Calculated properties

Task: estimate the DFT-PBEsol result for dolomite-type BaB2TiO6 (R-3) (+3% uniaxial strain along [0001], other dimensions held) (remark: without LO-TO splitting).
Answer: highest-frequency Γ mode without LO–TO splitting 1201 cm^-1

Q: What does DFT-PBEsol give for Ce3ZrO8 (C2/m) (at 10 GPa) (remark: without LO-TO splitting)?
A: The highest-frequency Γ mode without LO–TO splitting is 610 cm^-1.

Q: What does DFT-PBEsol give for a nanosheet of PtS2 (remark: without LO-TO splitting)?
A: The highest-frequency Γ mode without LO–TO splitting is 335 cm^-1.

Q: What does PET-MAD-S 1.6 (machine-learned potential) give for Al2AsSb (#115) (remark: without LO-TO splitting)?
A: The highest-frequency Γ mode without LO–TO splitting is 357 cm^-1.

Q: What does DFT-PBEsol give for CuAu-ordered Ga2SbAs (remark: without LO-TO splitting)?
A: The highest-frequency Γ mode without LO–TO splitting is 240 cm^-1.

Q: What does DFT-PBEsol give for rock salt LiCl (remark: without LO-TO splitting)?
A: The highest-frequency Γ mode without LO–TO splitting is 207 cm^-1.
Measurements on LiCl (Fm-3m) find a highest zone-centre phonon of 201 cm⁻¹ (film, far-infrared transmission).

Task: estimate the DFT-PBEsol result for wurtzite AlP (#186) (-1% [1-100] uniaxial strain) (remark: without LO-TO splitting).
Answer: highest-frequency Γ mode without LO–TO splitting 436 cm^-1

Task: estimate the GFN1-xTB (tight binding) result for In6AlP7 (#119) (remark: without LO-TO splitting).
Answer: highest-frequency Γ mode without LO–TO splitting 365 cm^-1